Formula & Symmetry & Case & Method & Average volume per atom [A^3/atom] & experiment \\
\hline
antimony sulfide & P2_1/c, no. 14 & - & r²SCAN+D3(BJ) & 26.1 & Sb2S3 (Pnma): volume 24.37 Å³/atom (diffraction) \\
magnesium germanium phosphide & P-4m2, no. 115 & uniaxial strain ∥ [100]: -1% & DFT-r2SCAN & 21.8 & - \\
Ta2Ti3Ge & R-3m & - & r²SCAN+SOC & 16.6 & - \\
tin lead silicide (Sn5Pb2Si3) & R3m, no. 160 & - & DFT-HSE06 & 30.9 & - \\
Al3NPAs & Imm2 & +0.5% uniaxial strain along [010] & vdW-DF-C09 & 17.5 & - \\
Heusler ZrPd2Al & Fm-3m, no. 225 & (001) biaxial strain, ε = +2% & MACE-MPA-0 (machine-learned potential) & 17.0 & - \\
Ti2Pt2NiCuAl2 & P-4m2, no. 115 & uniaxial strain ∥ [001]: -3% & DFT-PBEsol & 13.9 & - \\
Cd4SSe2Te & R3m, no. 160 & - & DFT (LDA) & 28.1 & - \\